{"compound": "Fe-Pt-Ni compound Fe3Pt4Ni5", "space_group": "No. 47", "system": "-1.2% uniaxial strain along [001]", "method": "LDA", "net moment [μB/atom]": 1.12}
{"compound": "Tl", "space_group": "No. 194", "method": "GGA-PBE", "remark": "doubtful: the k-mesh, or the interpolation on it, may be too coarse", "lattice constant c [Å]": 5.558, "density [g/cm³]": 10.78, "mean distance to the nearest neighbour [Å]": 3.476, "shortest distance from Tl to its first shell of neighbours [Å]": 3.476, "measured": "a = 3.457, c = 5.525 Å (hcp, 291 K), density 11.85 g/cm³ (α, hexagonal, 293 K)"}
{"compound": "Cd-Zn-Pb compound CdZnPb", "space_group": "No. 187", "system": "at 8 GPa", "method": "LDA", "volume [Å³/atom]": 19.6}
{"compound": "ordered In0.5Ga0.5P", "space_group": "No. 156", "system": "+0.8% biaxial strain in the (0001) plane", "method": "GGA-PBEsol", "lattice constant a [Å]": 4.018, "lattice constant c [Å]": 6.570, "density [g/cm³]": 4.457, "mean distance to the nearest neighbour [Å]": 2.413, "shortest distance from Ga to its first shell of neighbours [Å]": 2.359, "longest distance from Ga to its first shell of neighbours [Å]": 2.430}
{"compound": "FeGe2", "space_group": "Fmmm", "system": "-2% biaxial strain in the (110) plane", "method": "GGA-PBEsol", "net moment [μB/atom]": 0.00}
{"compound": "molybdenum rhenium sulfide (Mo3ReS8)", "space_group": "No. 187", "system": "+1.6% biaxial strain in the (0001) plane", "method": "PBE+D3(BJ)", "volume [Å³/atom]": 17.6}
{"compound": "tetragonal HfO2", "method": "GW (G₀W₀@LDA)", "calculated band gap [eV]": 6.45, "measured": "HfO2 (phase not stated): band gap 5.9 eV"}
{"compound": "cubic double perovskite Sr2NiMoO6", "system": "+1% biaxial strain in the (001) plane", "method": "PET-OMat-S (machine-learned potential)", "energy relative to the unstrained cell [meV/atom]": 1.842, "mean in-plane stress, positive in tension [GPa]": 2.319}
{"compound": "Zr2HfSiO8", "space_group": "No. 35", "method": "MACE-MPA-0 (machine-learned potential)", "remark": "without LO-TO splitting", "top optical phonon [cm-1]": 776}
{"compound": "In3GaN4", "space_group": "Pm", "system": "+3% uniaxial strain along [010]", "method": "r²SCAN", "energy relative to the unstrained cell [meV/atom]": 6.881, "uniaxial stress, positive in tension [GPa]": 5.040}
{"compound": "AgCuSn2", "space_group": "P-3m1", "method": "SevenNet-0 (machine-learned potential)", "elastic constant C44 [GPa]": 23.09, "Poisson's ratio (Hill average)": 0.441}
{"compound": "hafnium molybdenum nitride (HfMo2N3)", "space_group": "No. 164", "method": "GGA-PBE", "energy of formation [eV/atom]": -0.87}
{"compound": "Fe-Ni compound Fe5Ni", "space_group": "No. 65", "system": "+1% uniaxial strain along [100], other dimensions held", "method": "GGA-PBEsol", "density of states within about 0.2 eV of the Fermi level [states/eV per atom]": 1.051, "spin polarisation near the Fermi level [%]": 13.53, "largest spin moment on one atom [μB]": 2.366, "energy relative to the unstrained cell [meV/atom]": 1.025, "uniaxial stress, positive in tension [GPa]": 2.582}
{"compound": "Er-Hf compound ErHf", "space_group": "No. 187", "method": "PET-OMat-S (machine-learned potential)", "volume [Å³/atom]": 25.8}
{"compound": "scheelite-type NaO4I", "system": "at 12 GPa", "method": "LDA", "volume [Å³/atom]": 10.9, "measured": "NaO4I (I41/a) at ambient pressure: volume 14.18 Å³/atom (diffraction)"}
{"compound": "cobalt tin antimonide (CoSnSb2)", "space_group": "No. 160", "method": "GGA-PBEsol", "density of states within about 0.2 eV of the Fermi level [states/eV per atom]": 0.864, "mean Fermi velocity [10⁵ m/s]": 3.930}
{"compound": "PdCo2Si6", "space_group": "P-3m1", "method": "GGA-PBEsol", "remark": "without LO-TO splitting", "top optical phonon [cm-1]": 380}
{"compound": "Pb2Si3C3Sn2", "space_group": "R3m", "method": "r²SCAN", "energy of formation [eV/atom]": 0.65}
{"compound": "rhombohedral V2O3", "method": "GGA-PBEsol", "volume [Å³/atom]": 9.4, "measured": "volume 9.91 Å³/atom (diffraction)"}
{"compound": "CdMn2ZnTe4", "space_group": "Cm", "system": "-2% biaxial strain in the (001) plane", "method": "GGA-PBE", "net moment [μB/atom]": 1.25}
{"compound": "Sr2HfTiO6", "space_group": "I4/m", "system": "+2.25% biaxial strain in the (001) plane, other dimensions held", "method": "MACE-MPA-0+D3(BJ) (machine-learned potential)", "energy relative to the unstrained cell [meV/atom]": 14.52, "mean in-plane stress, positive in tension [GPa]": 7.633}
{"compound": "zirconium oxide (ZrO2)", "space_group": "No. 137", "system": "+2.4% uniaxial strain along [110]", "method": "GGA-PBEsol", "energy relative to the unstrained cell [meV/atom]": 7.981, "uniaxial stress, positive in tension [GPa]": 9.907}
{"compound": "LaScB6C6", "space_group": "No. 160", "method": "GGA-PBEsol", "volume [Å³/atom]": 9.4}
{"compound": "Ba4BiAsSb2O12", "space_group": "No. 139", "method": "GGA-PBEsol", "density of states within about 0.4 eV of the Fermi level [states/eV per atom]": 0.075}
{"compound": "K2Au2I3Br3", "space_group": "No. 42", "method": "r²SCAN", "remark": "doubtful: it includes the strain energy of another functional's geometry", "energy of formation [eV/atom]": -0.96}
{"compound": "HgZn2SeTe2", "space_group": "No. 119", "method": "GGA-PBE", "remark": "without LO-TO splitting", "top optical phonon [cm-1]": 180}
{"compound": "SnSi3", "space_group": "P3m1", "method": "GGA-PBEsol", "density [g/cm³]": 3.619, "mean distance to the nearest neighbour [Å]": 2.418, "lattice constant a [Å]": 4.015, "lattice constant c [Å]": 6.671, "mean distance from the Sn site to its 4 nearest neighbours [Å]": 2.542}
{"compound": "Ti2CN", "space_group": "No. 166", "method": "GGA-PBEsol", "energy of formation [eV/atom]": -1.45}
{"compound": "gallium antimonide (GaSb)", "space_group": "No. 119", "system": "-2.25% uniaxial strain along [110], other dimensions held", "method": "LDA", "remark": "doubtful", "energy relative to the unstrained cell [meV/atom]": 5.545}
{"compound": "hafnium titanium nitride (HfTi2N3)", "space_group": "No. 139", "method": "MACE-MPA-0 (machine-learned potential)", "volume [Å³/atom]": 10.4}
{"compound": "ordered Cd0.5Zn0.5S", "space_group": "No. 156", "system": "+3% biaxial strain in the (10-10) plane", "method": "vdW-DF-C09", "hole mass (harmonic mean over directions) [m_e]": 0.443, "energy relative to the unstrained cell [meV/atom]": 11.96, "mean in-plane stress, positive in tension [GPa]": 2.864}
{"compound": "Ag2AlBZrO6", "space_group": "R3m", "method": "GGA-PBE", "density [g/cm³]": 4.957, "mean distance to the nearest neighbour [Å]": 1.797, "lattice constant a [Å]": 5.566, "lattice constant c [Å]": 16.51, "mean distance from the Ag site to its first shell of neighbours [Å]": 2.829}